Calculated properties

r2SCAN+rVV10 run on trigonal Ta2BBr2 (P-3m1, no. 164) finished: enthalpy of formation = -0.89 eV/atom
r2SCAN+rVV10 run on Na3Li(SO4)2 (P-3m1) finished: enthalpy of formation = -2.01 eV/atom
DFT (r2SCAN) run on orthorhombic SrB2C6 (Fmm2, no. 42) finished: enthalpy of formation = -0.23 eV/atom
r2SCAN+rVV10 run on trigonal ordered GaSe0.25S0.75 (P3m1, no. 156) finished: enthalpy of formation = -0.73 eV/atom
DFT (r2SCAN) run on hexagonal TlHg2 (P6222, no. 180) finished: enthalpy of formation = -0.02 eV/atom
DFT (r2SCAN) run on Ba3ZrTi2O9 (Cm) finished: enthalpy of formation = -3.47 eV/atom
r2SCAN+rVV10 run on calcite-type InBO3 (R-3c) finished: enthalpy of formation = -2.34 eV/atom
r2SCAN+rVV10 run on kieserite (MgSO4·H2O) finished: enthalpy of formation = -1.84 eV/atom [measured: formation enthalpy -382.9 kcal/mol for MgSO4(H2O)1 (298 K, crystalline)]
r2SCAN+rVV10 run on orthorhombic NaGaH4 (sodium gallium hydride) (Cmcm, no. 63) finished: enthalpy of formation = -0.16 eV/atom
DFT (r2SCAN) run on RaTa2N4 (Amm2) finished: enthalpy of formation = -1.21 eV/atom
r2SCAN+rVV10 run on monoclinic Ag3I5 (C2, no. 5) finished: enthalpy of formation = -0.18 eV/atom
DFT (PBEsol) run on hexagonal Pb3Zr5Po (P63/mcm, no. 193) finished: enthalpy of formation = -0.34 eV/atom
DFT (PBE) run on cubic Pt2K (Fd-3m, no. 227) finished: enthalpy of formation = -0.19 eV/atom
DFT (r2SCAN) run on K2TiO3 (Cmcm) finished: enthalpy of formation = -2.65 eV/atom [measured: formation enthalpy -1610 kJ/mol]
DFT (r2SCAN) run on hexagonal AlTc3Sc2 (P63/mmc, no. 194) finished: enthalpy of formation = -0.45 eV/atom
DFT (r2SCAN) run on orthorhombic BeRbF3 (Cmc21, no. 36) finished: enthalpy of formation = -3.38 eV/atom
r2SCAN+rVV10 run on RbN4Br (I4/mmm) finished: enthalpy of formation = -0.63 eV/atom
DFT (r2SCAN) run on tetragonal ZnTiZr2 (P4/mmm, no. 123), no spin finished: enthalpy of formation = -0.11 eV/atom
hybrid DFT (HSE06) run on orthorhombic ZnSiN2 (zinc silicon nitride) (Pmc21, no. 26) finished: enthalpy of formation = -0.82 eV/atom
DFT (r2SCAN) run on Mg4Pt5ZnGe5 (I-4) finished: enthalpy of formation = -0.57 eV/atom
DFT (r2SCAN) run on CsTaTe3 (P63/mmc) finished: enthalpy of formation = -0.75 eV/atom
DFT (r2SCAN) run on rock-salt indium nitride finished: enthalpy of formation = 0.07 eV/atom [measured: InN (P63mc): formation enthalpy -4.8 kcal/mol (298 K)]
DFT (r2SCAN) run on rhombohedral Na2CaC2O6 (R-3, no. 148) finished: enthalpy of formation = -2.13 eV/atom
hybrid DFT (HSE06) run on orthorhombic Sr3SiO (C2221, no. 20) finished: enthalpy of formation = -1.33 eV/atom
DFT (r2SCAN) run on rhombohedral PbV2O6 (lead metavanadate) (R3m, no. 160) finished: enthalpy of formation = -2.19 eV/atom [measured: PbV2O6 (Pnma): formation enthalpy -1842 kJ/mol (room-temperature solution calorimetry)]
DFT (r2SCAN) run on hexagonal BN (boron nitride) (P63/mmc, no. 194) finished: enthalpy of formation = -1.38 eV/atom [measured: formation enthalpy -59.97 kcal/mol (hexagonal, 298 K, fluorine combustion calorimetry)]
vdW-DF3-opt2 run on AgNb3S6 (P-62m) finished: enthalpy of formation = -1.01 eV/atom
r2SCAN+rVV10 run on orthorhombic KBiI4O12 (Pnc2, no. 30) finished: enthalpy of formation = -0.72 eV/atom
DFT (r2SCAN) run on tetragonal CdHgMg (P4mm, no. 99) finished: enthalpy of formation = -0.11 eV/atom
DFT (r2SCAN) run on tetragonal Ni5Lu2C3 (P4/mbm, no. 127) finished: enthalpy of formation = -0.35 eV/atom
DFT (r2SCAN) run on tetragonal ScOF (scandium oxyfluoride) (I41md, no. 109) finished: enthalpy of formation = -3.93 eV/atom
r2SCAN+rVV10 run on orthorhombic PNCl2 (phosphonitrilic chloride) (Cmc21, no. 36) finished: enthalpy of formation = -0.77 eV/atom [measured: P4N4Cl8 (phase not stated): formation enthalpy -259.2 kcal/mol, or -0.7025 eV/atom (relative to white phosphorus)]